Q: What does r²SCAN+rVV10 give for NaSc2Ta2N5 (space group R-3m)?
A: The density is 8.05 g/cm³, the energy above competing phases is 66 meV/atom, the cohesive energy is 6.64 eV/atom and the states at Fermi level is 0.29 per eV per atom.

Task: estimate the DFT (r2SCAN) result for Ba4Zr27InPb4 (space group Cmm2).
Answer: energy of formation -0.09 eV per atom

Q: What does DFT (r2SCAN) give for Ir4Si5 (space group P21/m)?
A: The net moment is 0.00 μB per atom.

Task: estimate the r²SCANh result for La9Ta2PoO21 (space group C2/m).
Answer: energy of formation -3.40 eV per atom

Q: What does r²SCAN+rVV10 give for CdZn3Sn4N8 (space group P-4)?
A: The bulk modulus is 150 GPa.

Task: estimate the DFT (r2SCAN) result for CaNiSi (space group P4/nmm).
Answer: net moment 0.00 μB per atom

Q: What does r²SCAN+U+rVV10 give for RbFe(CO3)(SeO3) (space group R3)?
A: The bulk modulus is 47 GPa.

Q: What does r²SCAN+rVV10 give for Rb2Si4O9 (space group P31m)?
A: The energy above competing phases is 66 meV/atom.

Task: estimate the DFT (r2SCAN) result for ScTi2Tc4 (space group R-3m).
Answer: mean energy of a set of vacancies 2.34 eV

Task: estimate the hybrid DFT (HSE06) result for chalcopyrite CuGaS2 (space group I-42d).
Answer: theoretical least direct gap 2.15 eV, theoretical band gap with spin-orbit coupling 2.14 eV, density 4.32 g/cm³ and energy above competing phases -103 meV/atom
When it is measured, the band gap is 2.53 eV (with an exciton binding energy of 29 meV added, extrapolated to 0 K, by photoluminescence, on a single crystal), the band gap is 2.33 eV and the density is 4.36 g/cm³ (gallite).

Q: What does DFT (r2SCAN) give for rhombohedral LaGaO3 (space group R-3c)?
A: The density is 7.23 g/cm³, the energy above competing phases is -15 meV/atom and the cohesive energy is 6.02 eV/atom.
When LaGaO3 (perovskite, Pnma) is measured, the density is 7.208 g/cm³ (from unit-cell volume).

Q: What does G0W0@r²SCAN give for langasite-type Ba3Zn3(TeO6)(PO4)2?
A: The theoretical band gap by G0W0 is 5.96 eV.

Q: What does DFT (r2SCAN) give for Zr2TiC3 (space group P-3m1)?
A: The volume is 12.1 Å³ per atom.

Q: What does RPBE give for a Ba4SrNiBi2(100) slab (space group Pbam)?
A: The adsorption energy of whole N2 in RPBE is -0.73 eV.

Q: What does r²SCANh give for Sr16Ag2Zr3Ti11O48 (space group P1)?
A: The theoretical band gap with spin-orbit coupling is 1.63 eV, the density is 5.36 g/cm³ and the energy above competing phases is 44 meV/atom.

Q: What does DFT (r2SCAN) give for Zn6O5F2 (space group I-4m2)?
A: The shear modulus is 13 GPa and the Young's modulus is 37 GPa.